Crystal, Space group, Case, Theory, Result, expt.
indium metal, No. 139, -, DFT-LDA, "density of states within about 0.2 eV of the Fermi level 0.398 states/eV per atom; mean Fermi velocity 16.38 10⁵ m/s; Drude plasma energy (mean over directions) 10.78 eV; Drude plasma energy (in the basal plane) 10.74 eV; Drude plasma energy (along c) 10.88 eV; resistivity times mean free path, ρλ (mean over directions) 7.033 10⁻¹⁶ Ω m²", plasma energy 10.9 eV (unrestricted Drude plus two-Lorentz fit)
AuZn₂Al, No. 119, -, DFT (PBEsol), "density of states within about 0.2 eV of the Fermi level 0.376 states/eV per atom; mean Fermi velocity 9.829 10⁵ m/s; Drude plasma energy (mean over directions) 9.257 eV; Drude plasma energy (in the basal plane) 9.166 eV; Drude plasma energy (along c) 9.437 eV; resistivity times mean free path, ρλ (mean over directions) 6.773 10⁻¹⁶ Ω m²", -
AuSbAs₂, No. 122, -, r²SCAN+D3(BJ), density of states within about 0.2 eV of the Fermi level 0.188 states/eV per atom, -
TiNbCu₂, No. 123, -, DFT-LDA, density of states within about 0.2 eV of the Fermi level 0.920 states/eV per atom; mean Fermi velocity 4.246 10⁵ m/s, -
CaLa₂Hg₃, No. 123, -, HISS, density of states within about 0.2 eV of the Fermi level 0.646 states/eV per atom, -
SrZrAg₂, No. 123, -, r2SCAN meta-GGA, "density of states within about 0.2 eV of the Fermi level 1.006 states/eV per atom; mean Fermi velocity 2.861 10⁵ m/s; Drude plasma energy (mean over directions) 3.613 eV; Drude plasma energy (in the basal plane) 4.145 eV; Drude plasma energy (along c) 2.193 eV; resistivity times mean free path, ρλ (mean over directions) 13.70 10⁻¹⁶ Ω m²", -
Mg₂Pt₅Cu, No. 139, -, r2SCAN meta-GGA, density of states within about 0.2 eV of the Fermi level 0.557 states/eV per atom, -
Mo₂Si₃C₅, No. 160, -, OFR2, density of states within about 0.2 eV of the Fermi level 0.377 states/eV per atom, -
Ga₃AlN₂As₂, No. 25, -, DFT (PBEsol), density of states within about 0.2 eV of the Fermi level 0.158 states/eV per atom, -
Zr4W, I4/m, on the lattice of Ti4W, HSEsol, density of states within about 0.2 eV of the Fermi level 0.821 states/eV per atom, -
BaCoNiP₂, No. 119, -, vdW-DF2, density of states within about 0.2 eV of the Fermi level 0.951 states/eV per atom; spin polarisation near the Fermi level -15.55 %; largest spin moment on one atom 0.611 μB, -
CaAg₃Zn₂, No. 191, -, BEEF-vdW, density of states within about 0.2 eV of the Fermi level 0.332 states/eV per atom, -
Zr₄Mo, No. 87, -, HSE06 hybrid DFT, density of states within about 0.2 eV of the Fermi level 0.950 states/eV per atom, -
Ge2SSe2Te, P3m1, -, rVV10, density of states within about 0.2 eV of the Fermi level 0.547 states/eV per atom; elastic constant C11 73.59 GPa; elastic constant C12 56.91 GPa; elastic constant C13 17.55 GPa; elastic constant C33 32.48 GPa; elastic constant C44 -2.93 GPa, -
SnCu, Cmcm, -, DFT-LDA, density of states within about 0.2 eV of the Fermi level 0.319 states/eV per atom; mean Fermi velocity 11.24 10⁵ m/s; energy relative to the P63/mmc structure 78.62 meV/atom, -
TiFe3Al2, P4/mmm, -, DFT (PBEsol), density of states within about 0.2 eV of the Fermi level 0.971 states/eV per atom; spin polarisation near the Fermi level -55.01 %; largest spin moment on one atom 0.949 μB, -